Calculated properties

When monoclinic WSnS2Se2 [P2/m, No. 10] is calculated with rev-vdW-DF2, the lattice constant a is 5.719 Å, the cell parameter along the b axis is 3.484 Å, the unit cell dimension c is 6.786 Å, the density is 6.455 g/cm^3, the mean nearest-neighbor separation is 2.509 Å and the ∠(a, c) of the conventional cell is 93.31 deg.
In experiments on unstrained LiBr (Fm-3m), the density is 3.464 g/cm³ (298 K, given as specific gravity). We ran PBEsol on wurtzite LiBr (uniaxial strain ∥ [1-100]: -1.5%) and found that its lattice constant a is 4.099 Å, its unit cell dimension c is 6.639 Å, its density is 2.954 g/cm^3, its mean nearest-neighbor separation is 2.508 Å, its minimum first-shell distance around Li is 2.508 Å and its longest Li–X distance (X = first-shell neighbor) is 2.519 Å.
We ran PBEsol on cubic intermetallic CeLaRu4 [F-43m, No. 216] (P = 4 GPa) and found that its lattice constant a is 7.470 Å, its density is 10.89 g/cm^3, its mean nearest-neighbor separation is 2.790 Å, its minimum first-shell distance around Ru is 2.636 Å, its longest Ru–X distance (X = first-shell neighbor) is 2.645 Å and its ΔV/V_0 is -2.164 %.
When rhombohedral ordered Mg0.6Zn0.4O [R-3m, No. 166] is calculated with PBE, the lattice constant a is 3.031 Å, the unit cell dimension c is 37.09 Å, the density is 4.788 g/cm^3, the mean nearest-neighbor separation is 2.135 Å, the minimum first-shell distance around O is 2.119 Å and the longest O–X distance (X = first-shell neighbor) is 2.166 Å.
When hexagonal AlBNAs [P-6m2, No. 187] is calculated with PBE+D3(BJ), the lattice constant a is 3.257 Å, the unit cell dimension c is 6.616 Å, the density is 3.463 g/cm^3, the mean nearest-neighbor separation is 1.880 Å, the minimum first-shell distance around Al is 1.880 Å and the longest Al–X distance (X = first-shell neighbor) is 1.880 Å.
In the lab, WRh3 (P63/mmc) shows a = 5.453, c = 4.35 Å (diffraction). We ran PBE on WRh3 [P63/mmc] and found that its lattice constant a is 5.505 Å, its unit cell dimension c is 4.375 Å, its density is 14.25 g/cm^3, its mean nearest-neighbor separation is 2.703 Å, its minimum first-shell distance around W is 2.703 Å and its longest W–X distance (X = first-shell neighbor) is 2.752 Å.
We ran r²SCAN on HfNb5N6 [C2/m] (-1.2% uniaxial strain along [100]) and found that its lattice constant a is 15.92 Å, its cell parameter along the b axis is 3.108 Å, its unit cell dimension c is 5.587 Å, its density is 9.261 g/cm^3, its mean nearest-neighbor separation is 2.180 Å and its minimum first-shell distance around N is 2.152 Å.
When orthorhombic intermetallic Sc4Mn2Al2Sn3 [Ibam, No. 72] is calculated with PBE, the lattice constant a is 8.192 Å, the cell parameter along the b axis is 18.56 Å and the unit cell dimension c is 5.911 Å.
When orthorhombic ordered Hf0.25Zr0.75O2 [Amm2, No. 38] ((001) biaxial strain, ε = -2%) is calculated with PBE, the lattice constant a is 3.536 Å, the cell parameter along the b axis is 7.072 Å, the unit cell dimension c is 10.62 Å, the density is 7.257 g/cm^3, the mean nearest-neighbor separation is 2.052 Å and the minimum first-shell distance around Zr is 2.050 Å.
When Si2CGe [Cm] (+1% biaxial strain in the (001) plane) is calculated with PBEsol, the lattice constant a is 13.06 Å, the cell parameter along the b axis is 3.476 Å, the unit cell dimension c is 8.421 Å, the density is 3.830 g/cm^3, the mean nearest-neighbor separation is 2.041 Å and the minimum first-shell distance around Ge is 2.304 Å.
Experimentally, Ag2PdO2 (Immm) has a = 3.008, b = 4.555, c = 9.898 Å (diffraction, on the paper's own axes). When orthorhombic silver palladium oxide (Ag2PdO2) [Immm, No. 71] (P = 4 GPa) is calculated with PBE, the lattice constant a is 3.001 Å, the cell parameter along the b axis is 4.555 Å, the unit cell dimension c is 9.942 Å, the density is 8.653 g/cm^3, the mean nearest-neighbor separation is 2.143 Å and the minimum first-shell distance around Pd is 2.053 Å.
When KMgSb (P4/nmm) is measured, a = 4.812, c = 8.202 Å. We ran LDA on tetragonal potassium magnesium antimonide (KMgSb) [P4/nmm, No. 129] and found that its lattice constant a is 4.720 Å, its unit cell dimension c is 8.055 Å, its density is 3.426 g/cm^3, its mean nearest-neighbor separation is 3.102 Å, its minimum first-shell distance around K is 3.540 Å and its longest K–X distance (X = first-shell neighbor) is 3.689 Å.
When rhombohedral SnPbSSe [R3m, No. 160] is calculated with PBEsol, the lattice constant a is 4.182 Å, the unit cell dimension c is 20.48 Å, the density is 7.016 g/cm^3, the mean nearest-neighbor separation is 2.921 Å, the minimum first-shell distance around Pb is 2.954 Å and the longest Pb–X distance (X = first-shell neighbor) is 3.030 Å.
We ran PBE+D3(BJ) on monoclinic Sb2SSeI2 [P2_1/m, No. 11] (uniaxial strain ∥ [001]: -1.6%) and found that its lattice constant a is 8.561 Å, its cell parameter along the b axis is 4.100 Å, its unit cell dimension c is 10.10 Å, its density is 5.701 g/cm^3, its mean nearest-neighbor separation is 2.762 Å and its minimum first-shell distance around S is 2.510 Å.
When orthorhombic GaInSeTe [Fmmm, No. 69] is calculated with PBE, the lattice constant a is 6.633 Å, the cell parameter along the b axis is 11.74 Å, the unit cell dimension c is 11.98 Å, the density is 5.568 g/cm^3 and the mean nearest-neighbor separation is 2.735 Å.
We ran LDA on CrMn2GaN [P4/mmm] (-3% biaxial strain in the (001) plane) and found that its lattice constant a is 3.603 Å, its unit cell dimension c is 7.523 Å, its density is 8.353 g/cm^3, its mean nearest-neighbor separation is 1.964 Å, its minimum first-shell distance around Cr is 1.801 Å and its longest Cr–X distance (X = first-shell neighbor) is 1.801 Å.
As measured, unstrained Cs2HgF4 (I4/mmm) has a = 4.625 Å (single crystal, single-crystal diffraction). We ran LDA on tetragonal cesium mercury fluoride (Cs2HgF4) [I4/mmm, No. 139] ((001) biaxial strain, ε = +3%) and found that its lattice constant a is 4.673 Å, its unit cell dimension c is 13.70 Å, its density is 6.022 g/cm^3, its mean nearest-neighbor separation is 2.387 Å, its minimum first-shell distance around Cs is 2.782 Å and its longest Cs–X distance (X = first-shell neighbor) is 3.314 Å.
We ran PBE+U on monoclinic bismuth cobalt aluminum oxide (Bi4CoAl7O18) [P2, No. 3] and found that its lattice constant a is 7.772 Å, its cell parameter along the b axis is 5.772 Å, its unit cell dimension c is 8.223 Å and its ∠(a, c) of the conventional cell is 90.00 deg.
We ran r²SCAN on monoclinic Rb6ClBr5 [C2/m, No. 12] ((100) biaxial strain, ε = -0.5%) and found that its lattice constant a is 11.64 Å, its cell parameter along the b axis is 8.156 Å, its unit cell dimension c is 9.108 Å, its density is 3.837 g/cm^3, its mean nearest-neighbor separation is 3.505 Å and its minimum first-shell distance around Rb is 3.478 Å.
We ran PBEsol on Mo5RuAl2 [P-4m2] (-0.8% biaxial strain in the (110) plane) and found that its lattice constant a is 4.887 Å, its unit cell dimension c is 4.877 Å, its density is 9.050 g/cm^3, its mean nearest-neighbor separation is 2.505 Å, its minimum first-shell distance around Al is 2.710 Å and its longest Al–X distance (X = first-shell neighbor) is 2.750 Å.
As measured, Mg2SiO4 (Imma) has a = 5.692, b = 11.46, c = 8.253 Å (single crystal, single-crystal X-ray diffraction, on the paper's own axes). As measured, unstrained Mg2SiO4 (β (wadsleyite), Imma) has a density of 3.4729 g/cm³ (298 K). When wadsleyite (Mg2SiO4) (uniaxial strain ∥ [001]: +1%) is calculated with PBEsol, the lattice constant a is 5.700 Å, the cell parameter along the b axis is 11.43 Å, the unit cell dimension c is 8.344 Å, the density is 3.437 g/cm^3, the mean nearest-neighbor separation is 1.788 Å and the minimum first-shell distance around Mg is 2.018 Å.
We ran r²SCAN+D3(BJ) on monoclinic bismuth sulfide (BiS2) [C2/m, No. 12] and found that its lattice constant a is 15.82 Å, its cell parameter along the b axis is 4.018 Å, its unit cell dimension c is 11.41 Å, its density is 6.306 g/cm^3, its mean nearest-neighbor separation is 2.432 Å and its ∠(a, c) of the conventional cell is 127.5 deg.
When cubic ordered AuAl1.25Ga0.75 [P-43m, No. 215] is calculated with PBE, the lattice constant a is 6.088 Å, the density is 8.331 g/cm^3 and the mean nearest-neighbor separation is 2.625 Å.
Measurements on MnNiSb (C1_b half-Heusler, F-43m) at ambient pressure find a density of 7530 kg/m³. Measurements on MnNiSb (half-Heusler, F-43m) at ambient pressure find a = 5.93 Å. We ran PBEsol on C1b MnNiSb (P = 10 GPa) and found that its lattice constant a is 5.691 Å, its density is 8.483 g/cm^3, its mean nearest-neighbor separation is 2.464 Å, its minimum first-shell distance around Mn is 2.464 Å, its longest Mn–X distance (X = first-shell neighbor) is 2.464 Å and its ΔV/V_0 is -6.480 %.
Experimentally, AlMn2B2 (orthorhombic Fe2AlB2-type MAB phase, Cmmm) has a = 2.918, b = 11.038, c = 2.893 Å (single crystal, on the paper's own axes). We ran PBE on AlMn2B2 MAB phase [Cmmm, No. 65] (uniaxial strain ∥ [100]: +0.5%) and found that its lattice constant a is 2.907 Å, its cell parameter along the b axis is 11.04 Å, its unit cell dimension c is 2.828 Å, its density is 5.796 g/cm^3, its mean nearest-neighbor separation is 2.009 Å and its minimum first-shell distance around Al is 2.277 Å.
When hexagonal AlBN2 [P-6m2, No. 187] is calculated with PBE+D3(BJ), the lattice constant a is 2.869 Å, the density is 2.238 g/cm^3, the mean nearest-neighbor separation is 1.657 Å, the minimum first-shell distance around Al is 1.657 Å and the longest Al–X distance (X = first-shell neighbor) is 1.657 Å.
In the lab, Rb2HgF4 (I4/mmm) at ambient pressure shows a = 4.556 Å (single crystal, single-crystal diffraction). When tetragonal rubidium mercury fluoride (Rb2HgF4) [I4/mmm, No. 139] (P = 0.5 GPa) is calculated with r²SCAN, the lattice constant a is 4.567 Å, the unit cell dimension c is 13.73 Å, the density is 5.192 g/cm^3, the mean nearest-neighbor separation is 2.383 Å, the minimum first-shell distance around Hg is 2.256 Å and the longest Hg–X distance (X = first-shell neighbor) is 2.283 Å.
We ran PBEsol on orthorhombic intermetallic Nb2W [Fmmm, No. 69] and found that its lattice constant a is 3.211 Å, its cell parameter along the b axis is 4.560 Å, its unit cell dimension c is 13.74 Å, its density is 12.20 g/cm^3 and its mean nearest-neighbor separation is 2.760 Å.
We ran r²SCAN on monoclinic intermetallic RuRh [C2, No. 5] (P = 8 GPa) and found that its lattice constant a is 8.058 Å, its cell parameter along the b axis is 4.652 Å, its unit cell dimension c is 5.032 Å, its density is 12.72 g/cm^3, its mean nearest-neighbor separation is 2.628 Å and its minimum first-shell distance around Ru is 2.625 Å.
We ran PBEsol on monoclinic aluminum indium arsenide (AlIn5As6) [Cm, No. 8] (uniaxial strain ∥ [010]: -3%) and found that its lattice constant a is 7.440 Å, its cell parameter along the b axis is 12.36 Å, its unit cell dimension c is 7.441 Å, its density is 5.432 g/cm^3, its mean nearest-neighbor separation is 2.546 Å and its minimum first-shell distance around As is 2.458 Å.
We ran PBE on trigonal Al2GaAsSb2 [P3m1, No. 156] and found that its lattice constant a is 4.285 Å, its unit cell dimension c is 10.49 Å, its density is 4.401 g/cm^3 and its mean nearest-neighbor separation is 2.586 Å.
We ran r²SCAN on ZnHgSSe [Pmm2] and found that its lattice constant a is 4.039 Å, its cell parameter along the b axis is 4.093 Å, its unit cell dimension c is 5.868 Å, its density is 6.455 g/cm^3, its mean nearest-neighbor separation is 2.440 Å and its minimum first-shell distance around Zn is 2.367 Å.